We ran PBEsol on Ta2Ru2RhCo3 (C2/m) and found that its average volume per atom is 13 Å³/atom.
We ran r²SCAN on RuIr3O8 (R-3) and found that its average volume per atom is 10 Å³/atom.
When a 2D sheet of ordered W0.5Mo0.5Se2 (+1.5% uniaxial strain along a shortest lattice vector) is calculated with PBE, the VBM depth below vacuum is 5.2 eV.
When VMoC2 (R-3m) is calculated with PBEsol, the N(E) within ~0.2 eV of E_F is 0.554 states/eV per atom and the mean magnitude of the group velocity on the Fermi surface is 5.177 10⁵ m/s.
When ordered Sn0.125Si0.875 (Pmm2) is calculated with revTPSS, the theoretical energy band gap is 0.3 eV.
When ordered LiFeP0.5As0.5 (P4mm) is calculated with PBEsol, the lattice parameter a is 3.704 Å, the unit cell dimension c is 5.986 Å, the D_calc is 4.681 g/cm^3, the average nearest-neighbor distance ⟨d_NN⟩ is 2.369 Å, the minimum first-shell distance around Li is 2.624 Å and the maximum first-shell Li–neighbour separation r_max is 2.815 Å.
When CoNiAl2 (P4/mmm) is calculated with PBEsol, the lattice parameter a is 2.827 Å, the unit cell dimension c is 5.755 Å, the D_calc is 6.194 g/cm^3, the average nearest-neighbor distance ⟨d_NN⟩ is 2.457 Å, the minimum first-shell distance around Co is 2.451 Å and the maximum first-shell Co–neighbour separation r_max is 2.451 Å.
When TiSiO4 (P-3m1) (on the lattice of HfSiO4) is calculated with HSE06, the theoretical energy band gap is 4.1 eV.
When a 2D sheet of CrOCl is calculated with r²SCAN, the VBM depth below vacuum is 6.3 eV.
When ordered Si1.5Ge0.5C (Cmc21) (at 4 GPa) is calculated with PET-MAD-S 1.6 (machine-learned potential) (remark: doubtful: it relaxed to a cell whose proportions differ from the given one's by over 8%), the average volume per atom is 13 Å³/atom.
When GeSn5N8 (Pm) is calculated with rev-vdW-DF2, the effective mass of electrons is 0.13 m0.
In the lab, IrMn3N (Pm-3m) shows a volume of 11.98 Å³/atom (diffraction). When IrMn3N (Pm-3m) is calculated with PBE (remark: doubtful), the average volume per atom is 11 Å³/atom.
When Hf3VO8 (C2/m) is calculated with WC, the average volume per atom is 12 Å³/atom.
When ordered CuIn0.75Al0.25O2 (C2/m) (-0.75% biaxial strain in the (001) plane) is calculated with PBEsol, the strain-induced change in total energy is 1.250 meV/atom and the average in-plane normal stress (+ tensile, − compressive) is -1.888 GPa.
Experimentally, unstrained AlAs (zinc blende, F-43m) has a highest zone-centre phonon of 363 cm⁻¹ (Raman). When WZ AlAs (+3% biaxial strain in the (0001) plane) is calculated with LDA (remark: without LO-TO splitting), the highest phonon wavenumber at q = 0 (without LO–TO splitting) is 351 1/cm.
When WV3O8 (Cmmm) is calculated with SevenNet-l3i5 (machine-learned potential), the average volume per atom is 11 Å³/atom.